DFT results

Q: What does DFT-PBEsol give for wurtzite InN [P63mc]?
A: The minimum optical phonon frequency ω_min at the Γ point (imaginary modes negative) is 83.73 1/cm.

Q: What does DFT-PBEsol give for orthorhombic ordered Sn₀.₂₅Ge₀.₂₅Si₀.₅O₂ [Immm] (at 6 GPa)?
A: The calculated band gap is 2.74 eV.

Q: What does DFT-PBE give for cubic KCaWNbO₆ [F4̄3m] (at 7.5 GPa)?
A: The density of states N(E) averaged over approximately E_F ± 0.2 eV is 0.232 states/eV per atom.

Q: What does DFT-PBEsol give for Co2AgCu3 [Pm]?
A: The cell volume per atom is 12.0 Å^3/atom.

Q: What does DFT-r2SCAN give for monoclinic ordered Sn₀.₅₆₂₅Si₀.₄₃₇₅ [Cm] (+3.6% biaxial strain in the (001) plane)?
A: The E_strain is 21.31 meV per atom and the average in-plane stress (tensile positive) is 3.218 GPa.

Task: estimate the GW (G0W0@LDA) result for cubic HfNiGe [F4̄3m].
Answer: calculated E_g (direct) 1.739 eV

Task: estimate the DFT (LDA) result for tetragonal MgLa₂O₄ [I4/mmm] (+2.4% uniaxial strain along [110], other dimensions held) (remark: doubtful).
Answer: directional harmonic mean hole mass ⟨1/m_h*⟩⁻¹ 1.813 m₀

Q: What does MACE-MPA-0 (machine-learned potential) give for orthorhombic ZrTiNbN₃ [Imm2] (+0.8% biaxial strain in the (001) plane)?
A: The cell volume per atom is 11.1 Å^3/atom.

Q: What does DFT-PBE give for cubic zirconium monogermanide (ZrGe) [Fm3̄m]?
A: The cell volume per atom is 20.6 Å^3/atom.

Task: estimate the vdW-DF-C09 result for Li2S [Pnma].
Answer: calculated E_g (direct) 4.057 eV

Q: What does DFT-PBE give for rhombohedral ordered In₀.₄Ga₀.₄Al₀.₂As [R3m] (+2% uniaxial strain along [1-100])?
A: The mean lateral strain ε_lat is -0.467 %.

Q: What does DFT-PBE give for orthorhombic Ba₃ZrTi₂O₉ [Pmm2] (at 4 GPa) (remark: doubtful)?
A: The directional harmonic mean hole mass ⟨1/m_h*⟩⁻¹ is 1.273 m₀.

Q: What does Tersoff (force field) give for trigonal Ge₂Si [P3m1] (+3% biaxial strain in the (0001) plane)?
A: The E_strain is 22.50 meV per atom and the average in-plane stress (tensile positive) is 5.267 GPa.

Task: estimate the DFT-PBEsol result for hexagonal ordered Mg₀.₅Zn₀.₅ [P6₃/mmc] (+2% biaxial strain in the (0001) plane).
Answer: density of states N(E) averaged over approximately E_F ± 0.4 eV 0.310 states/eV per atom and average in-plane stress (tensile positive) 1.893 GPa

Q: What does DFT-r2SCAN give for rhombohedral RuRh [R3̄m] (-0.75% biaxial strain in the (11-20) plane)?
A: The cell volume per atom is 13.5 Å^3/atom.

Task: estimate the HSE06@PBE result for rhombohedral ordered Ge₀.₂₅Si₀.₇₅ [R3m] (+1.5% biaxial strain in the (0001) plane, other dimensions held).
Answer: calculated E_g (direct) 1.446 eV

Experiment gives GeO2 (P3221) a volume of 13.54 Å³/atom (298 K, diffraction).
Q: What does rigid-ion Morse (force field) give for alpha-quartz GeO2 [P3221]?
A: The cell volume per atom is 16.6 Å^3/atom.

Task: estimate the DFT-PBEsol result for tetragonal TaVS₅ [I4mm] (at 4 GPa).
Answer: change in cell volume -7.315 %

Task: estimate the DFT-PBEsol result for trigonal CdAl₂ [P3̄m1].
Answer: minimum optical phonon frequency ω_min at the Γ point (imaginary modes negative) 59.90 1/cm

Measurements on CuGaO2 (rhombohedral delafossite, R-3m) find a highest zone-centre phonon of 729 cm⁻¹ (Raman spectroscopy).
Q: What does PBEsol+D4 give for 2H-CuGaO2 [P63/mmc] (remark: without LO-TO splitting)?
A: The highest-frequency Γ mode without LO–TO splitting is 763 1/cm.

Task: estimate the DFT-r2SCAN result for cubic Sr₂BiFeO₆ [Fm3̄m] (remark: not the ground state).
Answer: cell volume per atom 13.3 Å^3/atom

Task: estimate the PBE+D3(BJ) result for Ga4TeSeS2 [P3m1] (+1.6% biaxial strain in the (0001) plane) (remark: doubtful: the gap is so narrow that the bands may be inverted).
Answer: electron effective mass m* 0.11 m₀

Task: estimate the r2SCAN+D3(BJ) result for orthorhombic AlB₆N₇ [Fmm2].
Answer: distance from Al to its farthest first-shell neighbor 1.742 angstrom

Task: estimate the DFT-PBE result for SrAu2 [P6/mmm] (-1% biaxial strain in the (0001) plane).
Answer: calculated band gap 0.00 eV